HSE gives the cubic AlIrFeNb(110) surface (space group F-43m) (8.6 Å thick film) (remark: doubtful: it includes the strain energy of another functional's geometry) an E<sub>surf</sub> of 1.69 J m⁻².

r2SCAN+rVV10 gives the Ta<sub>Si</sub> defect (site 3 of 4) in trigonal HfSi<sub>2</sub>C<sub>3</sub> (space group P3m1) (site fraction 1/16) (remark: doubtful: the result may have an error that comes from the set-up or the analysis) a maximum local spin moment of 0.066 μ_B.

SevenNet-l3i5 (machine-learned potential) gives monoclinic Sn<sub>4</sub>MgSe<sub>5</sub> (space group C2/m) a Θ<sub>D</sub> (elastic) of 219.9 K.

rev-vdW-DF2 predicts that 4H-gallium monoselenide has a calculated lowest direct bandgap of 0.678 eV. In experiments on GaSe (P63mc), the band gap is 3.5 eV (film, 1 layer, 77 K, scanning tunnelling spectroscopy).

SevenNet-l3i5+D3(BJ) (machine-learned potential) gives the neutral V<sub>N</sub> defect (site 1 of 5) in orthorhombic AlGa<sub>3</sub>InN<sub>5</sub> (space group Imm2) (relative to the pure elements, supercell of 50 atoms) an E<sub>form</sub> of 5.29 eV.

r²SCAN gives a neutral Ba-on-Sc antisite in Ba3Sc2TaO9 (space group P-3m1) (30-atom cell) a DOS within ~0.4 eV of E<sub>F</sub> of 0.347 states/eV per atom.

HSE predicts that O substituting for N (site 4 of 4) in Ta7NbN4 (space group P3m1) (1 in 16) has an energy of substitution of 0.02 eV.

r²SCAN predicts that Y2Co2Ga (space group C2/c) has a DOS within ~0.4 eV of E<sub>F</sub> of 0.761 states/eV per atom, a spin polarisation near the Fermi level of -21.62 %, an arithmetic mean of the Voigt and Reuss shear moduli of 38.20 GPa, a polycrystalline Young's modulus (Hill) of 100.4 GPa, a maximum local spin moment of 0.831 μ_B and an isotropic Poisson ratio (VRH) of 0.314.

HSE gives the In<sub>Al</sub> defect (site 2 of 2) in tetragonal Al<sub>3</sub>Zr<sub>12</sub>Mg (space group P4/mmm) (site fraction 1/6) a DOS within ~0.4 eV of E<sub>F</sub> of 0.698 states/eV per atom.

SG4 gives the As<sub>S</sub> defect in a sheet of Zr<sub>2</sub>HfS<sub>3</sub>Se<sub>3</sub> (site fraction 1/12) a work function of 5.80 eV.

r²SCAN predicts that Cd at the In position in tetragonal In2GaAlTe4 (space group I-42m) (1 out of 8) (remark: doubtful: the cell's symmetry or starting geometry may have kept it from a lower structure) has an average distance from the impurity site to the 10 nearest atoms of 3.504 Å.

r²SCAN predicts that the ilmenite-type calcium metastannate(11-20) surface (11.0 Å thick film) has a CBM depth below vacuum of 3.63 eV.

BEEF-vdW gives the Ni<sub>In</sub> defect in cubic InN (indium mononitride) (space group F-43m) (12.5% Ni-doped) (remark: doubtful: the moment doesn't fit the electron count, so bands are partly filled on this k-mesh) a calculated E<sub>gap</sub> (HOMO-LUMO) of 0.000 eV.

r²SCAN gives the neutral C<sub>i</sub> defect in hexagonal Pb<sub>3</sub>La<sub>5</sub>Se (space group P6<sub>3</sub>/mcm) (supercell of 36 atoms) a greatest distance moved by any host atom of 0.764 Å.

HSE12s predicts that a (100)-oriented surface of orthorhombic CoPS (cobalt phosphosulphide) (space group Pca2<sub>1</sub>) (10.7 Å thick film) has an ionization potential of 5.72 eV.

AM05 gives rhombohedral ZnLaAsN (space group R3m) a calculated bandgap energy of 0.00 eV.

r²SCAN predicts that a neutral Mo vacancy (site 2 of 4) in TaWMo4P6 (space group P1) (36-atom cell) has a DOS within ~0.4 eV of E<sub>F</sub> of 0.368 states/eV per atom.

GGA-PBEsol gives tetragonal CoNbC<sub>2</sub> (space group P4/mmm) a B<sub>0</sub> of 299 GPa.

TPSS predicts that a neutral Ti-on-Zr antisite in TiZrCN (space group R3m) (28-atom cell, from the pure elements) (remark: doubtful: it includes the strain energy of another functional's geometry) has an E<sub>form</sub> of 0.22 eV.

r²SCAN predicts that the rhombohedral Sn<sub>2</sub>Pd<sub>3</sub>Sc<sub>2</sub>(11-20) surface (space group R3m) (9.1 Å thick film) has an E<sub>surf</sub> of 1.28 J m⁻².

GGA-PBEsol predicts that tetragonal SnBe<sub>2</sub>GeP<sub>4</sub> (space group I-4) has a calculated lowest direct bandgap of 1.049 eV.

MVS predicts that cubic Ga<sub>2</sub>ScLa (space group Fm-3m) has a DOS within ~0.2 eV of E<sub>F</sub> of 0.390 states/eV per atom and a Fermi-surface average of v<sub>F</sub> of 5.666 10⁵ m/s.

optB86b-vdW predicts that the Cl<sub>Br</sub> defect in tetragonal YbOBr (ytterbium oxide bromide) (space group P4/nmm) (site fraction 1/8) (remark: doubtful: it includes the strain energy of another functional's geometry) has an energy of substitution of -0.26 eV.

SevenNet-0 (machine-learned potential) predicts that Cd8SeTe7 (space group Pmm2) has a B<sub>0</sub> of 35 GPa.

GGA-PBEsol predicts that a (100) surface slab of InSrP (thickness ≈ 7 Å, indices referred to the ordered cell, Ca substituted for the outermost Sr) has a work function of 4.05 eV.

PET-OMat-S+D3(BJ) (machine-learned potential) predicts that triclinic VBiSrO<sub>5</sub> (space group P-1) has a B<sub>0</sub> of 40 GPa.

GGA-PBEsol gives the orthorhombic Fr<sub>2</sub>Te<sub>3</sub>(110) surface (space group Cmc2<sub>1</sub>) (13.9 Å thick film) an E<sub>surf</sub> of 0.16 J m⁻².

r²SCAN predicts that the neutral V<sub>Ni</sub> defect in rhombohedral Cu<sub>3</sub>NiCo<sub>4</sub> (space group R-3m) (supercell of 32 atoms) has a DOS within ~0.4 eV of E<sub>F</sub> of 0.789 states/eV per atom, a spin polarisation near the Fermi level of -66.10 %, a total spin moment m<sub>s</sub> of the cell of 30.8 μ_B and a maximum local spin moment of 1.980 μ_B.

TM gives the Fe<sub>Sc</sub> defect in trigonal Sc<sub>2</sub>C (discandium carbide) (space group P-3m1) (site fraction 1/18) a DOS within ~0.4 eV of E<sub>F</sub> of 0.776 states/eV per atom, a spin polarisation near the Fermi level of -12.08 %, a total spin moment m<sub>s</sub> of the cell of 2.291 μ_B and a maximum local spin moment of 2.384 μ_B.

GGA-PBEsol predicts that the neutral V<sub>Cd</sub> defect (site 1 of 7) in rhombohedral Cd<sub>7</sub>S<sub>2</sub>Te<sub>5</sub> (space group R3m) (relative to the pure elements, supercell of 42 atoms) has an E<sub>form</sub> of 2.50 eV.

N12-SX gives a 2D sheet of trigonal AlGaSeS (space group P3m1) (2 layers thick) a calculated lowest direct bandgap of 3.049 eV.

LAK gives orthorhombic Pb<sub>2</sub>Cs<sub>4</sub>Cl<sub>4</sub>IBr<sub>3</sub> (space group Amm2) a hole effective mass (harmonic mean over directions) of 0.522 m_e.